Computed values

According to PBE+D3(BJ), an ultrathin sheet of ε-InSe (thickness 1 layer) has a calculated band gap of 1.6 eV. In experiments on InSe (P-6m2), the optical gap is 1.9 eV (film, 2 layers, 300 K, photoluminescence).
At the LDA level, the neutral V_O defect (next to 1 Hf and 1 Zr) in HfZr3O8 (P-42m) (24-atom supercell, referenced to the pure elements) (remark: doubtful: it includes the strain energy of another functional's geometry) shows an energy of formation of 6.9 eV.
According to PBE, a NaHfGa8(0 1 0) slab (C2/m) (4.5-Å-thick slab) has an E_vac − EF of 3.8 eV.
According to r2SCAN, the neutral V_Si defect in FeB-type TiSi (Pnma) (supercell of 32 atoms) has a mean outward NN displacement Δr around the defect of -0.015 Å and a largest displacement of a host atom of 0.119 Å.
At the r2SCAN level, Sr3ZrSn2O9 (Cmmm) (remark: doubtful: it includes the strain energy of another functional's geometry) shows a formation energy of -2.9 eV/atom.
At the PBE level, GeSi2N4 (Pm) shows an a of 7.808 Å, a cell parameter along the b axis of 2.988 Å and a c lattice constant of 7.818 Å.
At the PBEsol level, TaVCN (Cm) shows a formation energy of -0.7 eV/atom.
At the PET-OMAD-S (machine-learned potential) level, the neutral Ge_Si defect (next to 2 Ge, 2 Si and 8 Ti) in Ti4Si3Ge (P2/m) (32-atom supercell, referenced to the pure elements) shows an energy of formation of 0.2 eV.
At the r2SCAN level, the neutral V_Si defect (4-fold site) in GeSi2C2Sn (P3m1) (supercell of 24 atoms) shows an electronic density of states near the Fermi level (within about 0.4 eV) of 0.196 states/eV per atom.
At the MACE-MPA-0 (machine-learned potential) level, C substituting for N (site 3 of 6) in In2Ga3AlN6 (P3m1) (1 in 24) shows a ΔE_sub of 2.2 eV.
At the HSE06@PBE level, a wurtzite ZnS(11-20) slab (P6_3mc) (11.3-Å-thick slab) shows an EA of 3.2 eV. Measurements on ZnS (zincblende, F-43m) find an electron affinity of 3.9 eV.
At the PBE level, a neutral Si vacancy (site 8 of 9) in GeSi3 (P3m1) (36-atom cell) (remark: doubtful) shows a total magnetic moment per cell of 0.123 μ_B and a maximum local spin moment of 0.012 μ_B.